First-principles data

When Ag3Cu2AuIn2 (Pmm2) is calculated with optB88-vdW, the formation energy is 0.15 eV atom⁻¹. We ran AM05 on B2 LuAu (Pm-3m, no. 221) (remark: doubtful: it includes the strain energy of another functional's geometry) and found that its formation energy is -0.85 eV atom⁻¹. When anosovite-type Ta₃N₅ is calculated with RPBE (remark: doubtful: it includes the strain energy of another functional's geometry), the formation energy is -0.89 eV atom⁻¹. Measurements on Ta3N5 (Cmcm) find a formation enthalpy of -849.8 kJ/mol, or -1.101 eV/atom (powder, high-temperature oxide melt drop solution calorimetry). We ran MACE-MPA-0 (machine-learned potential) on YScAl₂N₄ (P1, no. 1) and found that its formation energy is -1.37 eV atom⁻¹. We ran PBE on triclinic CaGe₂O₅ and found that its formation energy is -2.08 eV atom⁻¹. We ran MACE-MPA-0+D3(BJ) (machine-learned potential) on Ag₂ZnSiO₄ (Pc, no. 7) and found that its formation energy is -1.56 eV atom⁻¹. We ran LDA on γ-TiAl (P4/mmm, no. 123) (remark: doubtful: it includes the strain energy of another functional's geometry) and found that its formation energy is -0.43 eV atom⁻¹. As measured, it has a formation enthalpy of -0.377 eV per atom. When quartz-type GeO₂ is calculated with LAK (remark: doubtful: it includes the strain energy of another functional's geometry), the formation energy is -1.88 eV atom⁻¹. As measured, it has a formation enthalpy of -550 kJ/mol (298 K, thermochemical tables). We ran optB88-vdW on Bi₄TeSe (P-3m1, no. 164) (remark: doubtful: it includes the strain energy of another functional's geometry) and found that its formation energy is -0.13 eV atom⁻¹. When In₄SbAs₃ (P-43m, no. 215) is calculated with PET-OMAD-S (machine-learned potential), the formation energy is -0.15 eV atom⁻¹. When Te₃Se₅ (Pm-3m, no. 221) is calculated with PET-OMAD-S (machine-learned potential), the formation energy is 0.05 eV atom⁻¹. We ran r2SCAN on Ir₃Pt (P6₃/mmc, no. 194) (remark: doubtful: it includes the strain energy of another functional's geometry) and found that its formation energy is 0.20 eV atom⁻¹.